First-principles data

When Au2PbP2 (Cmcm) is calculated with r2SCAN, the average volume per atom is 21.1 Å3/atom. When it is measured, the volume is 20.64 Å³/atom (diffraction).
When Kurrol's salt (NaPO3) (P21/c) is calculated with r2SCAN, the D_calc is 2.62 g cm⁻³, the ΔE vs. competing phases is 10 meV/atom and the cohesive energy is 4.99 eV atom⁻¹. Experimentally, it has a density of 2.54 g/cm³ (Kurrol's salt, monoclinic, single crystal, pycnometry or flotation).
We ran PBEsol+DMFT at 600 K, paramagnetic on LiMnRuBr6 (P312) (double counting: following, kelvin: 600) and found that its band gap of the paramagnetic state from DMFT is 0.5 eV, its maximum single-axis long-lived local moment of the paramagnetic phase from DMFT is 4.8 Bohr magnetons and its maximum DMFT instantaneous local moment √⟨m_z²⟩ is 4.85 Bohr magnetons.
We ran r2SCAN on YNiTeO6 (P-31c) (remark: the magnetic order is undecided) and found that its maximum on-site magnetic moment is 0.85 Bohr magnetons, its magnetization is 0.11 T and its energetic preference for ferromagnetism over the lowest-lying alternative ordering is 0.0 meV per magnetic atom.
We ran r²SCAN+rVV10 on Hg3Te2Se (C2) and found that its average volume per atom is 29.4 Å3/atom.
When LiAl(CO3)2 (R-3) is calculated with r2SCAN, the calculated minimum vertical gap between the valence and conduction bands is 6.11 eV.
When Na6Si2O7 (P1) is calculated with a learned potential, on a structure that the potential relaxed and DFT didn't, the MLIP-relaxed volume (no DFT relaxation) is 12.61 Å3/atom, the energy of formation ΔEf from a machine-learned interatomic potential at the geometry optimized with that potential rather than DFT is -2.465 eV atom⁻¹ and the machine-learned force field energy above the hull of competing phases (MLFF-optimised geometry, not optimised by DFT) is 34 meV/atom. In the lab, Na6Si2O7 (phase not stated) shows a formation enthalpy of -3632 kJ/mol (298 K).
When Hg2Fe3O2F7 (C2/m) is calculated with r²SCAN+U, the maximum on-site magnetic moment is 4.08 Bohr magnetons, the magnetization is 0.00 T and the energetic preference for ferromagnetism over the lowest-lying alternative ordering is -138 meV per magnetic atom.
We ran r2SCAN on LaCrThN4 (I4mm) (remark: the magnetic order is undecided) and found that its magnetic moment is 0.00 Bohr magnetons per atom.
We ran PBE on NiF2 (R-3m) and found that its ΔHf is -1.64 eV atom⁻¹. In experiments on NiF2 (rutile, P42/mnm), the formation enthalpy is -652 kJ/mol.
We ran r2SCAN on AcAuNb2O7 (P4/mmm) and found that its ΔHf is -2.75 eV atom⁻¹.
We ran r²SCAN+rVV10 on RbNi3Te3 (Fmmm) and found that its D_calc is 5.92 g cm⁻³, its ΔE vs. competing phases is 32 meV/atom, its cohesive energy is 3.68 eV atom⁻¹ and its N(EF) is 0.36 per eV per atom.
When Tm3Sc4S8 (P4/mmm) is calculated with PBE (remark: 4f moments left out), the magnetic moment is 0.00 Bohr magnetons per atom.
We ran r²SCAN+rVV10 on LiNbCl6 (R-3) and found that its magnetic moment is 0.00 Bohr magnetons per atom.
We ran r2SCAN on D022 VNi3 and found that its K0 is 241 GPa.
When CsZn4As3 (P4/mmm) is calculated with r2SCAN, the K0 is 38 GPa.
We ran HSE06 on Ca5Se4I2 (P-3m1) and found that its calculated minimum vertical gap between the valence and conduction bands is 4.03 eV.
When TlGdS2 (R-3m) is calculated with r²SCAN+rVV10, the D_calc is 6.72 g cm⁻³, the ΔE vs. competing phases is -25 meV/atom and the cohesive energy is 4.89 eV atom⁻¹.
When Tl2GeTe3 (C2/m) is calculated with HSEsol, the average volume per atom is 34.1 Å3/atom.
When Y2O2Se (I4/mmm) is calculated with r²SCANh, the magnetic moment is 0.00 Bohr magnetons per atom.
We ran PET-MAD, by heating in classical dynamics on LiGaSi2O6 (C2) (temperature: 800) and found that its lowest temperature at which the thermally averaged structure changes symmetry on heating in MD with a foundation-model potential is 75 K.
We ran r²SCAN+rVV10 on LiCrVTe3 (R-3) and found that its ΔHf is -0.68 eV atom⁻¹.
We ran PBE on LaAu3Br6 (R-3) and found that its D_calc is 5.35 g cm⁻³, its ΔE vs. competing phases is 42 meV/atom and its cohesive energy is 3.01 eV atom⁻¹.
When Sr2Cr3As2O2 (I4/mmm) is calculated with r²SCAN+rVV10, the shear elastic modulus is 59 GPa and the Young's modulus (Y) is 142 GPa.
We ran r²SCANh on cubic SnO2 (Pa-3) and found that its calculated minimum vertical gap between the valence and conduction bands is 2.67 eV, its D_calc is 7.63 g cm⁻³ and its ΔE vs. competing phases is 104 meV/atom. In experiments on SnO2 (P42/mnm), the band gap is 3.6 eV (n-type). In experiments on SnO2 (phase not stated), the density is 6950 kg/m³ (tetragonal).
When NaAgBiO3 (Pnn2) is calculated with DD-r²SCANH with spin-orbit coupling, the calculated VBM–CBM gap is 2.15 eV.
When K2SbBrCl5 (P-1) is calculated with HSEsol, the average volume per atom is 30.4 Å3/atom.
When K3Mn2Cl7 (I4/mmm) is calculated with r²SCAN+U, the average volume per atom is 26.8 Å3/atom.
We ran r²SCAN+rVV10 on Ni2TeO6 (P-31m) and found that its D_calc is 6.56 g cm⁻³, its ΔE vs. competing phases is 87 meV/atom, its cohesive energy is 4.30 eV atom⁻¹ and its N(EF) is 0.28 per eV per atom.
When Y2CoAg (Fm-3m) is calculated with PBE, the D_calc is 6.65 g cm⁻³, the cohesive energy is 4.17 eV atom⁻¹ and the N(EF) is 0.74 per eV per atom.
We ran r2SCAN on Mo3S4 (P63/m) and found that its D_calc is 5.37 g cm⁻³, its ΔE vs. competing phases is 110 meV/atom, its cohesive energy is 4.83 eV atom⁻¹ and its N(EF) is 0.52 per eV per atom. Experiment gives Mo3S4 (R-3) a density of 5.2 g/cm³ (X-ray density from lattice parameters).
We ran r²SCAN+U on LaBi3Fe4O12 (Pm) and found that its ΔHf is -1.83 eV atom⁻¹.